- Na2Cu(SO4)2 [P-1]: r²SCAN+U+rVV10 (remark: the magnetic order is undecided) magnetic moment per atom 0.08 μ_B/atom
- Al17P18H3 [Cm]: r2SCAN meta-GGA energy above the convex hull of competing phases 23 meV/atom
- CaCuGe3 [Pm-3n]: r2SCAN meta-GGA magnetic moment per atom 0.00 μ_B/atom
- MgCu4P2 [R-3m]: r2SCAN meta-GGA magnetic moment per atom 0.00 μ_B/atom
- Na2Ba3Ca5B6N12 [P2/m]: r2SCAN meta-GGA E_f -1.26 eV per atom
- LiB22N22 [C2/m]: r²SCAN+D4 K0 145 GPa
- MnCo4Al5 [P4/mmm], (1 1 0) slab: r2SCAN meta-GGA specific surface energy 2.14 J/m^2
- Cu2NiSiS4 [Fmm2], (0 1 2) slab: r2SCAN meta-GGA specific surface energy 0.69 J/m^2
- LaCo2Al9 [I41/amd], (001) surface, no spin: r2SCAN meta-GGA specific surface energy 1.16 J/m^2
- ThMnAs2 [P-3m1]: r2SCAN meta-GGA volumetric mass density 7.52 g/cm^3, energy above the convex hull of competing phases 205 meV/atom, energy of cohesion 4.60 eV per atom, total DOS at the Fermi energy 0.08 per eV per atom
- monoclinic NiP2 [C2/c], no spin: r2SCAN meta-GGA E_f -0.41 eV per atom [observed: NiP2 (C2/c): formation enthalpy = -129 kJ/mol (powder, thermochemical tables)]
- LaB3N [I4/mmm], (2 1 1) slab: r2SCAN meta-GGA specific surface energy 1.52 J/m^2